Simulation summary

AuTeH [P-1] by HSE06+D3(BJ) => electronic density of states near the Fermi level (within about 0.4 eV) 0.098 states/eV per atom
cubic Laves phase Ni2Zr by HSE (remark: doubtful: it includes the strain energy of another functional's geometry) => formation enthalpy -0.30 eV atom⁻¹
Pd3Au4Cu [C2/m] by SCAN+rVV10 (remark: doubtful: the average over energy may be far from the value at the Fermi level itself, and can even change the other way) => electronic density of states near the Fermi level (within about 0.4 eV) 0.535 states/eV per atom
CdZn2Mg3Se3Te3 [Cm] by HSE => m_e* 0.16 mₑ
Ni2Pd3Fe3Mn2 [P4mm] by PBEsol+DMFT (remark: not the ground state) => largest paramagnetic-state d-shell local moment at long times 3.737 μ_B, largest instantaneous d-shell magnetic moment 3.853 μ_B
BaSr4Ca8 [C2/m], (110) surface, 10.3 Å film by optB88-vdW (remark: doubtful: it includes the strain energy of another functional's geometry) => surface energy γ 0.52 J/m²
VTiCSi [Pmm2], neutral vacant Ti site (4-fold site), 32-atom cell by HSE => electronic density of states near the Fermi level (within about 0.4 eV) 0.412 states/eV per atom
Hg2MgTe3 [Imm2], (010) slab, 13.8 Å film by LAK => ionisation energy 5.41 eV
SnBaF6 [Fm-3m], neutral Cu interstitial defect, 32-atom cell by HSE12 => theoretical HOMO-LUMO energy gap ΔE_HL 1.759 eV, net spin magnetization integrated over the cell 1 μ_B, largest local magnetic moment (spin contribution) 0.309 μ_B
ferroelectric TaLiO3 [R3c], substitutional Ge impurity at the O site, 1 in 24 by HSE => theoretical largest energy gap near the Fermi level 3.127 eV, theoretical HOMO-LUMO energy gap ΔE_HL 1.363 eV; vs observed: undoped TaLiO3 (R3c): band gap 4.53 eV (powder, diffuse reflectance)
SbTe [P-3m1], substitutional Li impurity at the Sb site (site 2 of 3), 16.7% Li by r²SCAN+D3(BJ) => theoretical HOMO-LUMO energy gap ΔE_HL 0.000 eV
SnZrS2Se2 [C2/m], isolated sheet, 2 layers by HSE06+D3 => cleavage energy E_cl 0.22 J/m²